## In₃AlN₃P (P3m1, No. 156)
vdW-DF-cx results
remark: doubtful: it includes the strain energy of another functional's geometry
ΔEf: -0.28 eV atom⁻¹

## Mg-Cu-Ga compound Mg₄CuGa (I422, No. 97)
DFT (r2SCAN) results
V/N: 18.9 Å^3/atom

## marcasite FeS₂ (Pnnm, No. 58), (001)-plane biaxial strain: -0.75%
DFT (r2SCAN) results
remark: without LO-TO splitting
highest Γ-point phonon frequency: 467 cm-1
observed: unstrained FeS2 (Pnnm): highest zone-centre phonon = 455 cm⁻¹ (Raman scattering)

## LiCdSb (lithium cadmium antimonide) (F4̄3m, No. 216)
DFT (PBEsol) results
V/N: 24.2 Å^3/atom

## AuGaS₂ (gold gallium sulfide) (R3̄m, No. 166)
DFT (r2SCAN) results
remark: without LO-TO splitting
highest Γ-point phonon frequency: 443 cm-1

## TeP₂O₆F₂ (P3̄, No. 147)
HSE06+D3 results
a: 5.213 Å
cell parameter along the c axis: 6.811 Å
volumetric mass density: 3.352 g/cm^3
mean NN distance: 1.574 Å
shortest bond length from Te to its first coordination sphere: 2.135 Å
longest center-to-vertex distance in the Te coordination polyhedron: 2.135 Å

## In₄NP₂As (R3m, No. 160), at 4 GPa
PET-MAD-S 1.6 (machine-learned potential) results
lowest optical phonon frequency at Γ (imaginary shown as negative): 33.22 cm-1

## Zn₂HgTe₃ (zinc mercury telluride) (I2₁2₁2₁, No. 24)
DFT (PBEsol) results
V/N: 26.8 Å^3/atom